DFT results

Formula & Symmetry & experimental value & Theory & Remark & Result \\
\hline
montroydite (HgO) & Pnma & - & r²SCAN+rVV10 & - & shear modulus μ 16 GPa; Young's modulus 43 GPa \\
ZnNa$_2$Se$_2$ & Ibam, orthorhombic & - & r²SCAN+rVV10 & - & bulk elastic modulus 32 GPa \\
ZnB2O4 & I-42d & ZnB2O4 (phase not stated): density = 4.2 g/cm³ (single crystal) & r²SCAN+rVV10 & - & density 3.95 g/cm^3; atomisation energy per atom 6.01 eV atom⁻¹ \\
Bi$_8$Pb$_4$TlNi$_4$(010) slab & P2$_1$, monoclinic & - & r2SCAN & - & E$_{ads}$(H) from r2SCAN 0.44 eV \\
AgAuTe4 & P2/c & density = 8.161 g/cm³ (sylvanite) & r²SCAN+rVV10 & - & density 7.96 g/cm^3; E$_{compound}$ − E$_{competing}$ phases -20 meV atom⁻¹; atomisation energy per atom 2.91 eV atom⁻¹; density of states at the Fermi energy 0.04 per eV per atom \\
Zn$_{16}$Mg$_{15}$BaTe$_{32}$ & F222, orthorhombic & - & HSEsol & - & theoretical band-gap energy 2.36 eV \\
B$_3$ON$_2$F & Pnma, orthorhombic & - & r²SCAN+D4 & - & bulk elastic modulus 58 GPa \\
NiCo$_2$Ge$_3$(011) slab & Pnma, orthorhombic & - & RPBE & on (011), nearest to Co & RPBE activation energy for H$_2$ dissociation from the gas phase 0.18 eV \\
CsTa7Te4 & Cmmm & - & r²SCAN+rVV10 & - & ΔE$_f$ -0.34 eV atom⁻¹ \\
Sn$_2$BeMgAs$_4$ & I-4, tetragonal & - & r²SCAN+rVV10 & - & bulk elastic modulus 62 GPa \\
SnSr$_3$S & Pnma, orthorhombic & - & r²SCAN+rVV10 & - & theoretical band-gap energy 1.05 eV \\
CuBaP & P6$_3$/mmc, hexagonal & - & r²SCAN+rVV10 & - & theoretical band-gap energy 0.00 eV \\
Ti2Ge3N & P63/mmc & - & PBEsol & - & ΔE$_f$ -0.78 eV atom⁻¹ \\
NiAs-type PbPt(20-21) slab & - & - & r2SCAN & - & E$_{vac}$ − E$_F$ 4.24 eV \\
Mn$_3$PoSe$_8$O$_{24}$ & P-1, triclinic & - & HSE06 & - & mean atomic volume 15.5 Å³ per atom \\
MoTi$_3$C$_4$(10-10) slab & P6$_3$/mmc, hexagonal & - & r2SCAN & - & E$_{vac}$ − E$_F$ 3.90 eV \\
SbAsO$_4$ & P2$_1$/m, monoclinic & - & HSE06 & - & theoretical band-gap energy 4.72 eV \\
Ta & Pm-3n & Ta (P-421m): volume = 18.44 Å³/atom (295 K, diffraction) & r2SCAN & - & mean atomic volume 18.5 Å³ per atom \\
WSi$_2$N$_4$ & P-6m2, hexagonal & - & r2SCAN & - & theoretical band-gap energy 2.04 eV \\
Al$_2$Ga$_3$Sc$_4$La$_6$BO$_{24}$ & I-4, tetragonal & - & HSEsol & - & theoretical band-gap energy 4.61 eV \\
HfPdAu & P4/nmm & - & r2SCAN & - & magnetic moment per atom 0.00 μB per atom \\
TiGa$_4$InSc$_3$ZnO$_{15}$ & P2$_1$, monoclinic & - & r2SCAN & - & mean atomic volume 10.9 Å³ per atom \\
H$_2$Si$_2$O$_3$ & P321, trigonal & - & r²SCAN+D4 & - & ΔE$_f$ -1.92 eV atom⁻¹ \\
Al$_4$Zr$_2$C$_5$ & R-3m, rhombohedral & - & r2SCAN & - & density 4.40 g/cm^3; E$_{compound}$ − E$_{competing}$ phases 29 meV atom⁻¹; atomisation energy per atom 6.31 eV atom⁻¹; density of states at the Fermi energy 0.17 per eV per atom \\